Simulation summary

ZnS (P3m1, trigonal); r2SCAN + spin-orbit coupling; r2SCAN gap with the coupling: 2.72 eV [experiment: ZnS (sphalerite, F-43m): band gap 3.7 eV (0 K)]
AuSbSe (C2/c, monoclinic); r2SCAN + spin-orbit coupling; r2SCAN gap with the coupling: 0.20 eV
C21H14N2O2 (P-1); r2SCAN + spin-orbit coupling; r2SCAN gap with the coupling: 1.31 eV
Ra2SrV2O8 (R3m, rhombohedral); r2SCAN + spin-orbit coupling; r2SCAN gap with the coupling: 4.12 eV
half-Heusler ZrRhBi; r2SCAN + spin-orbit coupling; r2SCAN gap with the coupling: 1.07 eV
Bi2O2Te (I4/mmm, tetragonal); r2SCAN + spin-orbit coupling; r2SCAN gap with the coupling: 0.00 eV
Cs2RbMgF5 (Immm); r2SCAN + spin-orbit coupling; r2SCAN gap with the coupling: 6.48 eV
PtS2 (Pnma); r2SCAN + spin-orbit coupling; r2SCAN gap with the coupling: 0.59 eV [experiment: PtS2 (P-3m1): band gap 0.7 eV (powder, quoted from Hulliger)]
Ba2CaGa2As4 (C2/m, monoclinic); r2SCAN + spin-orbit coupling; r2SCAN gap with the coupling: 0.21 eV
NaNpTiO6 (P-31c, trigonal); r2SCAN + spin-orbit coupling; r2SCAN gap with the coupling: 1.15 eV
RbScGeSe3 (P21/m, monoclinic); r2SCAN + spin-orbit coupling; r2SCAN gap with the coupling: 1.24 eV
KLaMgS3 (Pnma, orthorhombic); r2SCAN + spin-orbit coupling; r2SCAN gap with the coupling: 3.04 eV
K4SiSe4 (P42/nmc, tetragonal); r2SCAN + spin-orbit coupling; r2SCAN gap with the coupling: 2.72 eV
K5SnAs3 (P21/c); r2SCAN + spin-orbit coupling; r2SCAN gap with the coupling: 1.03 eV
Mg8Sn3Si (Pm-3m, cubic); r2SCAN + spin-orbit coupling; r2SCAN gap with the coupling: 0.18 eV
Ba2PAt (R-3m, rhombohedral); r2SCAN + spin-orbit coupling; r2SCAN gap with the coupling: 1.52 eV
PbTcO4Br (C2/m, monoclinic); r2SCAN + spin-orbit coupling; r2SCAN gap with the coupling: 2.01 eV
Na3ScU2N6 (C2/m, monoclinic); r2SCAN + spin-orbit coupling; r2SCAN gap with the coupling: 1.17 eV
C2HCuN4O2 (P212121, orthorhombic); r2SCAN + spin-orbit coupling; r2SCAN gap with the coupling: 0.92 eV
BaInF5 (P212121); r2SCAN + spin-orbit coupling; r2SCAN gap with the coupling: 5.13 eV
Tl2TiBrCl5 (I4mm, tetragonal); r2SCAN + spin-orbit coupling; r2SCAN gap with the coupling: 1.88 eV
CaMgSi2P4 (I-4, tetragonal); r2SCAN + spin-orbit coupling; r2SCAN gap with the coupling: 1.63 eV
AgCuSe (Cmcm, orthorhombic); r2SCAN + spin-orbit coupling; r2SCAN gap with the coupling: 0.14 eV
Na2CuMgCl5 (Cmc21); r2SCAN + spin-orbit coupling; r2SCAN gap with the coupling: 2.54 eV